r2SCAN run on SnBeS2 (space group R-3m), at 1.5 GPa finished: a-axis length = 3.561 Å, cell length c = 19.22 Å, crystallographic density Dx = 4.528 g/cc, ⟨dNN⟩ = 2.505 Å
r2SCAN run on RuCo2CuAl4 (space group I4/mmm), -1.5% biaxial strain in the (001) plane finished: a-axis length = 3.886 Å, cell length c = 12.72 Å, crystallographic density Dx = 6.748 g/cc, ⟨dNN⟩ = 2.445 Å, d_min(Co–first shell) = 2.398 Å, longest center-to-vertex distance in the Co coordination polyhedron = 2.479 Å
r2SCAN run on NaFeP (space group P4/nmm), at 1.5 GPa finished: a-axis length = 3.753 Å, cell length c = 6.527 Å, crystallographic density Dx = 3.967 g/cc, ⟨dNN⟩ = 2.430 Å, d_min(Na–first shell) = 2.899 Å, longest center-to-vertex distance in the Na coordination polyhedron = 3.753 Å
r2SCAN run on TaMoS2Se2, two-dimensional crystal finished: a-axis length = 3.342 Å, lattice parameter b = 5.798 Å, ⟨dNN⟩ = 2.471 Å, vertical height h between the lowest and highest atoms = 3.208 Å, d_min(Mo–first shell) = 2.432 Å, longest center-to-vertex distance in the Mo coordination polyhedron = 2.550 Å
r2SCAN run on La2Pt3Hg3 (space group Amm2), -2.4% biaxial strain in the (001) plane finished: a-axis length = 4.463 Å, lattice parameter b = 6.020 Å, cell length c = 13.61 Å, crystallographic density Dx = 13.30 g/cc, ⟨dNN⟩ = 2.865 Å, d_min(Pt–first shell) = 2.780 Å
r2SCAN run on Ta2TiSi3C6 (space group P3m1), +2% biaxial strain in the (11-20) plane finished: a-axis length = 3.249 Å, cell length c = 16.55 Å, crystallographic density Dx = 6.310 g/cc, ⟨dNN⟩ = 1.970 Å, d_min(Ti–first shell) = 2.002 Å, longest center-to-vertex distance in the Ti coordination polyhedron = 2.166 Å
PBEsol run on L12 VPt3, at 3 GPa finished: a-axis length = 3.855 Å, crystallographic density Dx = 18.45 g/cc, ⟨dNN⟩ = 2.726 Å, d_min(V–first shell) = 2.726 Å, longest center-to-vertex distance in the V coordination polyhedron = 2.726 Å, relative volume variation = -1.056 %; vs expt.: VPt3 (Pm-3m) at ambient pressure: a = 3.87 Å (diffraction)
PBEsol run on Fe5CoNi2 (space group I4/mmm) finished: a-axis length = 3.440 Å, cell length c = 14.76 Å, crystallographic density Dx = 8.663 g/cc, ⟨dNN⟩ = 2.433 Å, d_min(Ni–first shell) = 2.433 Å, longest center-to-vertex distance in the Ni coordination polyhedron = 2.482 Å
PBEsol run on BiSbSeTe2 (space group C2), at 3 GPa (remark: doubtful: the k-mesh, or the interpolation on it, may be too coarse) finished: a-axis length = 10.06 Å, lattice parameter b = 7.632 Å, cell length c = 7.517 Å, crystallographic density Dx = 8.040 g/cc, ⟨dNN⟩ = 2.850 Å, d_min(Te–first shell) = 2.919 Å
PBEsol run on D019 Fe3Ga (space group P63/mmc), -1% biaxial strain in the (0001) plane finished: a-axis length = 5.043 Å, cell length c = 4.136 Å, crystallographic density Dx = 8.652 g/cc, ⟨dNN⟩ = 2.450 Å, d_min(Ga–first shell) = 2.522 Å, longest center-to-vertex distance in the Ga coordination polyhedron = 2.561 Å
rVV10 run on C38H40Cl6N6O2S2 (space group P-1), at 2 GPa finished: a-axis length = 7.835 Å, lattice parameter b = 9.309 Å, cell length c = 13.55 Å, crystallographic density Dx = 1.650 g/cc, ⟨dNN⟩ = 1.203 Å, d_min(Cl–first shell) = 1.776 Å; vs expt.: C38H40Cl6N6O2S2 (P-1): a = 8.365, b = 10.028, c = 14.09 Å (single crystal, 173 K, single-crystal X-ray diffraction, on the paper's own axes)
HSE06+D3 run on C16H11BrO (space group P21/c), at 3 GPa finished: a-axis length = 8.700 Å, lattice parameter b = 7.686 Å, cell length c = 16.73 Å, crystallographic density Dx = 1.901 g/cc, ⟨dNN⟩ = 1.173 Å, d_min(H–first shell) = 1.077 Å
HSE06+D3 run on Hf4SnS3Se7 (space group P3m1), -0.8% uniaxial strain along [1-100] finished: a-axis length = 3.691 Å, cell length c = 31.34 Å, crystallographic density Dx = 6.623 g/cc, ⟨dNN⟩ = 2.609 Å, d_min(S–first shell) = 2.534 Å, longest center-to-vertex distance in the S coordination polyhedron = 2.580 Å
r2SCAN run on Ag3Al5 (space group Cm), -2% biaxial strain in the (001) plane finished: a-axis length = 17.55 Å, lattice parameter b = 2.864 Å, cell length c = 5.112 Å, crystallographic density Dx = 5.955 g/cc, ⟨dNN⟩ = 2.711 Å, d_min(Ag–first shell) = 2.687 Å
PBEsol run on Fe2Ni (space group P-3m1), -1% biaxial strain in the (11-20) plane finished: a-axis length = 3.938 Å, cell length c = 2.392 Å, crystallographic density Dx = 8.739 g/cc, ⟨dNN⟩ = 2.380 Å, d_min(Fe–first shell) = 2.373 Å, longest center-to-vertex distance in the Fe coordination polyhedron = 2.442 Å
PBEsol run on Ca2Sn4BiSb3 (space group Pm), at 8 GPa finished: a-axis length = 4.383 Å, lattice parameter b = 4.426 Å, cell length c = 12.56 Å, crystallographic density Dx = 7.813 g/cc, ⟨dNN⟩ = 3.116 Å, d_min(Bi–first shell) = 3.111 Å
r2SCAN run on Cr2Ir2CoNi (space group Pm) finished: a-axis length = 4.454 Å, lattice parameter b = 4.130 Å, cell length c = 4.479 Å, crystallographic density Dx = 14.06 g/cc, ⟨dNN⟩ = 2.504 Å, conventional unit-cell parameter β = 119.7 °
HSE06+D3 run on ordered In0.875Ga0.125Te0.375Se0.625 (space group P3m1) finished: a-axis length = 4.104 Å, cell length c = 34.95 Å, crystallographic density Dx = 5.379 g/cc, ⟨dNN⟩ = 2.693 Å, d_min(Ga–first shell) = 2.574 Å, longest center-to-vertex distance in the Ga coordination polyhedron = 2.631 Å
HSE06+D3 run on C6N12O16 (space group P21/c) finished: a-axis length = 9.576 Å, lattice parameter b = 9.651 Å, cell length c = 9.024 Å, crystallographic density Dx = 2.016 g/cc, ⟨dNN⟩ = 1.248 Å, conventional unit-cell parameter β = 101.5 °; vs expt.: a = 9.667, b = 9.63, c = 9.056 Å (single crystal, 298 K, single-crystal X-ray diffraction, on the paper's own axes)
PBEsol run on Pt8Ni (space group I4/mmm) finished: a-axis length = 8.232 Å, cell length c = 3.876 Å, crystallographic density Dx = 20.48 g/cc, ⟨dNN⟩ = 2.698 Å
HSE06 run on ordered Rb0.5K0.5HI2 (space group I422), I422 order with 100% unlike pairs finished: a-axis length = 8.156 Å, cell length c = 9.119 Å, crystallographic density Dx = 3.472 g/cc, ⟨dNN⟩ = 2.380 Å
PBEsol run on MgFe3O4 (space group Pm-3m), spins parallel finished: a-axis length = 4.245 Å, crystallographic density Dx = 5.555 g/cc, ⟨dNN⟩ = 2.122 Å
HSE06 run on Li2SrGeSe4 (space group I-42m), at 1 GPa finished: a-axis length = 6.851 Å, cell length c = 8.027 Å, crystallographic density Dx = 4.320 g/cc, ⟨dNN⟩ = 2.507 Å, d_min(Sr–first shell) = 3.214 Å, longest center-to-vertex distance in the Sr coordination polyhedron = 3.292 Å
PBEsol run on Sr2PtNiO6 (space group R-3) finished: a-axis length = 5.557 Å, cell length c = 13.01 Å, crystallographic density Dx = 7.516 g/cc, ⟨dNN⟩ = 2.039 Å
r2SCAN run on In2Sn7 (space group P-31m) finished: a-axis length = 5.790 Å, cell length c = 8.450 Å, crystallographic density Dx = 7.178 g/cc, ⟨dNN⟩ = 3.333 Å
r2SCAN run on TiNi2Si6 (space group Immm), +2% biaxial strain in the (010) plane finished: a-axis length = 3.720 Å, lattice parameter b = 6.378 Å, cell length c = 10.86 Å, crystallographic density Dx = 4.302 g/cc, ⟨dNN⟩ = 2.385 Å, d_min(Si–first shell) = 2.332 Å
HSE06 run on triclinic magnesium pyrovanadate, -1% uniaxial strain along [010] finished: a-axis length = 4.926 Å, lattice parameter b = 5.373 Å, cell length c = 10.68 Å, crystallographic density Dx = 3.282 g/cc, ⟨dNN⟩ = 1.743 Å, d_min(V–first shell) = 1.613 Å; vs expt.: Mg2V2O7 (P-1): a = 4.928, b = 5.416, c = 10.67 Å (powder X-ray diffraction, on the paper's own axes); unstrained Mg2V2O7 (triclinic, P-1): density 3.1 g/cm³ (observed density)
r2SCAN run on Ni5Ge (space group C2/m), +1% biaxial strain in the (100) plane finished: a-axis length = 7.696 Å, lattice parameter b = 3.595 Å, cell length c = 5.005 Å, crystallographic density Dx = 9.202 g/cc, ⟨dNN⟩ = 2.446 Å, d_min(Ni–first shell) = 2.439 Å
r2SCAN run on SrCu2GeSb2 (space group P-3m1), -1% biaxial strain in the (0001) plane finished: a-axis length = 4.480 Å, cell length c = 7.792 Å, crystallographic density Dx = 6.510 g/cc, ⟨dNN⟩ = 2.798 Å, d_min(Sr–first shell) = 3.337 Å, longest center-to-vertex distance in the Sr coordination polyhedron = 3.896 Å
r2SCAN run on ditungsten boride (space group I4/mcm) finished: a-axis length = 5.559 Å, cell length c = 4.761 Å, crystallographic density Dx = 17.09 g/cc, ⟨dNN⟩ = 2.382 Å, d_min(B–first shell) = 2.381 Å, longest center-to-vertex distance in the B coordination polyhedron = 2.382 Å; vs expt.: a = 5.564, c = 4.74 Å (γ, tetragonal), density 17.09 g/cm³
r2SCAN run on Al2Zr2TeSe (space group P4mm), +2% biaxial strain in the (110) plane finished: a-axis length = 4.538 Å, cell length c = 6.483 Å, crystallographic density Dx = 5.516 g/cc, ⟨dNN⟩ = 2.720 Å, d_min(Se–first shell) = 2.599 Å, longest center-to-vertex distance in the Se coordination polyhedron = 3.289 Å
PBEsol run on RaCr2Bi2 (space group I4/mmm), +2% biaxial strain in the (110) plane finished: a-axis length = 4.721 Å, cell length c = 12.88 Å, crystallographic density Dx = 8.661 g/cc, ⟨dNN⟩ = 2.968 Å, d_min(Bi–first shell) = 2.782 Å, longest center-to-vertex distance in the Bi coordination polyhedron = 2.782 Å